Zr2Al3C4 (P63/mmc) (+2% (11-20) biaxial strain) was studied in GGA-PBE, where its lattice parameter a equals 3.401 Å, its cell length c equals 22.73 Å, its density ρ equals 4.610 g cm⁻³, its average nearest-neighbor distance equals 2.132 Å, its d_min(Zr–first shell) equals 2.346 Å and its maximum first-shell Zr–neighbour separation r_max equals 2.550 Å. Measurements on Zr2Al3C4 (P63/mmc) find a = 3.34 Å (film, in-plane X-ray diffraction). Measurements on unstrained Zr2Al3C4 (P63mc) find a density of 4.73 g/cm³ (ceramic).

Within GGA-PBE, WTi2SnS8 (C2/m) (+2% strain applied along the [001] axis) is found to have an average DOS within approximately ±0.4 eV of the Fermi level of 0.387 states/eV per atom, a ΔE vs. the undeformed cell of 1.465 meV per atom and a uniaxial stress (+ tensile, − compressive) of 1.236 GPa.